Calculated properties

| Crystal | Space group | Case | Functional | Remark | Result | lab value |
|---|---|---|---|---|---|---|
| BaCrF6 (barium chromium fluoride) | No. 166 | - | r²SCAN+rVV10 | - | average volume per atom 13.6 Å³ per atom | volume = 13.83 Å³/atom (diffraction) |
| Cd3MgS3Te | No. 160 | - | HSE06 hybrid DFT | - | average volume per atom 27.1 Å³ per atom | - |
| In5GaSb6 (indium gallium antimonide) | No. 115 | - | PET-MAD-S 1.6 (machine-learned potential) | - | wavenumber of the lowest-lying optical phonon at the Brillouin zone centre (negative if imaginary) 34.10 1/cm; average lattice thermal conductivity at 300 K 10.80 W/(m·K); lattice contribution to the thermal conductivity normal to the c axis at 300 K 11.47 W/(m·K); phonon thermal conductivity along the c-axis at 300 K 9.481 W/(m·K); mean phonon thermal conductivity κph at 300 K, excluding phonon-isotope scattering 10.87 W/(m·K) | - |
| intermetallic NbRh2Cu | No. 225 | - | PBEsol+DMFT | - | maximum PM-phase persistent d-shell moment 0.068 μB; maximum instantaneous local moment of a d shell 1.691 μB; quasiparticle mass enhancement 1.114 | - |
| TiHfGaAl | Pmmm | - | TPSS | - | average volume per atom 16.9 Å³ per atom | - |
| cubic HfO2 | - | - | r2SCAN meta-GGA | doubtful; without LO-TO splitting | top zone-centre optical mode 593 1/cm | HfO2 (P21/c): highest zone-centre phonon = 773 cm⁻¹ (Raman scattering) |
| PtRuNi2Si2 (platinum ruthenium nickel silicide) | No. 99 | - | SCAN | - | theoretical E_gap 0.00 eV | - |
| intermetallic Zr2Mo | No. 69 | - | PBEsol+DMFT | - | theoretical E_gap 0.00 eV | - |
| KHgInBr6 (potassium mercury indium bromide) | No. 149 | - | GGA-PBEsol | - | effective mass of electrons 0.39 mₑ | - |
| VNbC2 (vanadium niobium carbide) | No. 25 | - | MACE-MPA-0 (machine-learned potential) | - | formation energy -0.19 eV atom⁻¹ | - |
| HfNi2Si2 (hafnium nickel silicide) | No. 69 | - | GGA-PBEsol | - | bulk modulus B 192 GPa | - |
| intermetallic MgInAl | No. 74 | - | HSE06 hybrid DFT | - | formation energy 0.08 eV atom⁻¹ | - |
| YNi2Al3 | P6/mmm | - | r2SCAN meta-GGA | - | formation energy -0.67 eV atom⁻¹ | - |
| WMo2Mn | F-43m | - | MS2 | - | D(E) averaged from about 0.2 eV below to about 0.2 eV above EF 0.778 states/eV per atom; mean Fermi velocity ⟨vF⟩ 3.502 10⁵ m/s | - |
| SO2 | No. 19 | [001]–[010] shear strain: +4.5% | HSE06+D3 | - | theoretical E_gap 4.49 eV | - |
| NaTlCaS2 | C2/m | - | PET-OMAD-S+D3(BJ) (machine-learned potential) | - | Hill shear modulus 17.03 GPa; Young's modulus E in the Hill approximation 45.12 GPa; Poisson's ratio (Voigt–Reuss–Hill average) 0.325; speed of sound (longitudinal, polycrystalline) 3.767 km/s; shear sound speed (polycrystalline) 1.919 km/s; ΘD (elastic) 222.5 K | - |